We ran LDA on AlS (P63mc) and found that its reciprocal of the direction-averaged inverse hole effective mass is 0.575 m0.

When MnTe (Fm-3m) is calculated with revTPSS (remark: not the ground state), the net spin moment is 2.35 μB/atom.

We ran LAK on 4H-SiC (initial space group P63mc) (remark: doubtful: it includes the strain energy of another functional's geometry) and found that its total-energy difference E − E_R3m is 0.32 meV per atom.

When Au2O3 (Fdd2) is calculated with PBEsol, the calculated electronic band gap is 0.90 eV.

We ran AM05 on NaLaTi2O6 (Amm2) (+5.4% shear strain between [010] and [001]) and found that its electron effective mass m* is 0.81 m0.

We ran PBEsol on CoRuSi4 (R-3m) (at a pressure of 5 GPa) and found that its density of states within about 0.2 eV of the Fermi energy is 0.349 states/eV per atom.

We ran PBEsol on Ga5InN6 (P3m1) ((0001) plane strained biaxially by -1.5%) and found that its reciprocal of the direction-averaged inverse hole effective mass is 0.529 m0, its strain energy is 6.646 meV per atom and its average in-plane stress (tensile positive) is -5.936 GPa.

We ran r2SCAN on FeVNiO4 (Cc) and found that its max. atomic spin moment ms is 4.010 μ_B.

When ScIn3O6 (R3) (in the In3GaO6 lattice) is calculated with PBE, the calculated direct band gap is 2.172 eV.

We ran CHGNet 0.3.0 (machine-learned potential) on rock-salt LiCl (at a pressure of 1.5 GPa) and found that its volume is 16.5 A^3/atom. As measured, LiCl (Fm-3m) at ambient pressure has a volume of 17.00 Å³/atom (diffraction).

We ran PET-OMat-S (machine-learned potential) on CoMnTl2Br6 (P-3m1) ((0001) plane strained biaxially by +1.5%) and found that its strain energy is 1.220 meV per atom and its average in-plane stress (tensile positive) is 0.400 GPa.

We ran PBEsol on ordered Hf0.6Zr0.4N (C2/m) and found that its density of states within about 0.2 eV of the Fermi energy is 0.329 states/eV per atom.

When MoZrN2 (P-6) is calculated with PET-OMat-S (machine-learned potential), the minimum optical phonon frequency ω_min at the Γ point (imaginary modes negative) is 182.2 cm⁻¹.

When greenockite (CdS) is calculated with PBEsol+D3(BJ), the incompressibility is 72 GPa. Experiment gives it a bulk modulus of 62 GPa (wurtzite, 298 K).

We ran PET-OMAD-S (machine-learned potential) on a free-standing 2D crystal of Sn3Se5S (under an in-plane biaxial strain of +1%) and found that its strain energy is 1.950 meV per atom and its mean in-plane stress (σxx + σyy)/2 (negative in compression) is 0.739 N/m.

We ran r2SCAN on Sr2ScNbO6 (Pmm2) and found that its calculated electronic band gap is 1.73 eV.